| formula | symmetry | system | method | remark | result | measured |
|---|---|---|---|---|---|---|
| RbMg4SbBi2 | #123 | - | r2SCAN | - | D_calc 4.660 g/cm3; nearest-neighbor distance averaged over all atoms 3.045 Å; cell parameter a 4.762 Å; unit cell dimension c 11.35 Å; average of the 20 shortest interatomic distances from the Rb site 4.379 Å | - |
| Cs2GeP2 | #72 | -3.6% biaxial strain in the (100) plane, other dimensions held | PBEsol+D3 | - | theoretical direct gap Eg,dir 1.428 eV | - |
| NbTi2C2 | R-3m | - | r²SCAN+SOC | - | E_form -0.8 eV/atom | - |
| Fe3Ni | #194 | - | PBEsol | not the ground state | mean atomic volume 10 Å³ per atom | - |
| ScTaB2 | #38 | - | SevenNet-l3i5 (machine-learned potential) | - | mean atomic volume 12 Å³ per atom | - |
| MgCd6Se6Te | #160 | - | PBEsol | - | CBM effective mass 0.06 m₀ | - |
| Cs3RbLi2P2 | #6 | +1.5% uniaxial strain along [100] | rev-vdW-DF2 | - | strain energy Es 0.187 meV per atom; axial stress under uniaxial loading (tensile positive) 0.111 GPa | - |
| Ba2PdPtH8 | C2/m | - | SCAN+rVV10 | - | E_form -0.6 eV/atom | - |
| YScIn2N4 | #10 | +1.2% biaxial strain in the (001) plane | PBEsol | - | strain energy Es 4.139 meV per atom; direction-averaged in-plane stress σip (positive for tension) 4.548 GPa | - |
| ReFePt | #156 | - | WC | not the ground state | net magnetic moment μ 0.4 μB/atom | - |
| VFeCoGa | #216 | +1.6% biaxial strain in the (001) plane, other dimensions held | LDA | - | net magnetic moment μ 0.2 μB/atom | - |
| In4AlN3Sb2 | #44 | - | PBEsol | - | density of states within about 0.2 eV of the Fermi energy 0.191 states/eV per atom | - |
| In2Si | I4/mcm | - | SevenNet-l3i5 (machine-learned potential) | doubtful: it relaxed to a cell whose proportions differ from the given one's by over 8% | single-crystal elastic constant C44 5.73 GPa; Poisson's ratio (Voigt–Reuss–Hill average) 0.450; polycrystalline longitudinal sound velocity 3.202 km/s; aggregate shear-wave velocity VS 0.962 km/s; Debye temperature from elastic constants 113.2 K | - |
| InAlP2 | #25 | - | B1WC | - | theoretical band gap 2.2 eV | Al0.5In0.5P (alloy, F-43m): smallest direct gap = 2.69 eV (film, 5 K) |
| CuPb2As3 | #9 | +3% biaxial strain in the (010) plane | r2SCAN | - | density of states within about 0.4 eV of the Fermi energy 0.257 states/eV per atom; direction-averaged in-plane stress σip (positive for tension) 2.604 GPa | - |
| NH4At | #44 | - | N12 | - | static dielectric constant ε0 11 | - |
| NaAlS2 | #166 | - | PBEsol | - | static dielectric constant ε0 12 | - |
| CaCu | #221 | - | r2SCAN | - | electronic mean free path at room temperature 7.187 nm | - |
| MgTa2O6 | C2/m | - | r2SCAN | without LO-TO splitting | highest Γ-point phonon frequency 872 1/cm | - |
| CdHgZn2S4 | #111 | +1.8% shear strain between [110] and [001] | Stillinger-Weber (force field) | without LO-TO splitting | highest Γ-point phonon frequency 447 1/cm | - |
| Ba2HfPtO6 | #225 | - | r2SCAN | without LO-TO splitting | highest Γ-point phonon frequency 788 1/cm | - |
| γ-InSe | - | +2.25% shear strain between [1-100] and [11-20] | r²SCAN+rVV10 | - | strain energy Es 1.110 meV per atom; tangential stress 0.536 GPa | - |
| tetragonal CHN | #107 | at 3 GPa | rVV10 | without LO-TO splitting | highest Γ-point phonon frequency 3098 1/cm | - |
| In3PTe2 | #139 | - | PBEsol | - | density of states within about 0.2 eV of the Fermi energy 0.272 states/eV per atom | - |